Computed values

BiS2Ti (space group P-6m2, hexagonal) by TM => average volume per atom 21 Å³ per atom
Cd2Hg2Se3Te (space group Pm, monoclinic) by DFT (r2SCAN) => d_min(Se–first shell) 2.637 Å, maximum first-shell Se–neighbour separation r_max 2.704 Å
Ti2W3 (space group R-3m) by DFT (r2SCAN) => a-axis lattice constant 4.485 Å, c-axis lattice parameter 13.72 Å, mass density 13.49 g cm⁻³, mean NN distance 2.702 Å, d_min(W–first shell) 2.656 Å, maximum first-shell W–neighbour separation r_max 2.790 Å
ordered Ba0.25Sr0.75Te (space group P4/mmm, tetragonal) by DFT-PBEsol (remark: without LO-TO splitting) => top zone-centre optical mode 132 cm-1
Ag2AuSr (space group R3m, rhombohedral) by MACE-MPA-0 (machine-learned potential) => polycrystalline shear modulus in the Voigt-Reuss-Hill approximation 16.10 GPa, Young's modulus E in the Hill approximation 42.47 GPa, stiffness matrix element C11 84.90 GPa, stiffness matrix element C12 40.11 GPa, stiffness matrix element C13 18.11 GPa, stiffness matrix element C33 50.09 GPa
Ge3O8Ti (space group P2/m, monoclinic) by hybrid DFT (HSE06) => theoretical direct gap E_g,dir 3.078 eV
Pd7Pb (space group I4/mmm) by DFT-PBEsol => average volume per atom 15 Å³ per atom
scheelite-type LuO4V (space group I4_1/a, tetragonal) by r²SCAN+D3(BJ)-ATM => theoretical direct gap E_g,dir 2.943 eV [lab value: LuO4V (I41/amd): band gap 3.79 eV (normal-incidence reflectance maximum)]
Er2InLa (space group P4/mmm, tetragonal) by MACE-MPA-0 (machine-learned potential) => enthalpy of formation -0.2 eV/atom
Ga4InP4Sb (space group R3m, rhombohedral), sheared by +2.25% between the [11-20] and [1-100] axes by PET-MAD-S 1.6 (machine-learned potential) => frequency of the lowest Γ-point optical mode (negative values denote imaginary frequencies) 37.14 cm-1
N2Si (space group Pa-3, cubic), under biaxial strain of -2.4% in the (001) plane by DFT (r2SCAN) => mass density 4.429 g cm⁻³, mean NN distance 1.588 Å, d_min(N–first shell) 1.459 Å, maximum first-shell N–neighbour separation r_max 1.459 Å, lattice strain perpendicular to the (001) planes 0.906 %
Ba6GeO8 (space group Fm-3m, cubic) by rigid-ion Morse (force field) (remark: without LO-TO splitting) => top zone-centre optical mode 608 cm-1